Formula  Space group  Case  Method  Volume [Å³/atom]  experiment
OsBeSi  I4mm  -  r²SCAN+rVV10  11.2  -
CaBiGaTiO6  Pc  -  r²SCANh  11.3  -
Cu₂BaO₂  I4₁/amd  -  r²SCAN+U  16.4  volume 16.48 Å³/atom (diffraction)
GaPdO₂  P6₃/mmc  -  r2SCAN  11.3  -
WRe8C  P3m1  -  r2SCAN  13.9  -
Li2CrO3  C2/c  -  r²SCAN+U  9.9  -
Al₃CuSe  R3̄m  -  PBEsol  19.0  -
Ca2Al3O6  P63mc  -  HSE06  18.5  -
AgGaGe2AsP3  P1  -  r2SCAN  21.3  -
VYGe₃  P6₃/mmc  -  r2SCAN  18.5  -
La₂Tl₄K₂SeS₅  Pm  spin-unpolarized  r²SCAN+rVV10  31.3  -
CO₂B₂F₆  P1̄  -  r²SCAN+rVV10  12.9  -
Hf₄S₇Cl  P3m1  -  r²SCAN+rVV10  22.2  -
PdCa₉  P3̄1m  -  r2SCAN  40.0  -
ScSbS₃  R3m  -  vdW-DF-cx  22.2  -
Nb2MoGa  P42/mmc  -  r2SCAN  16.4  -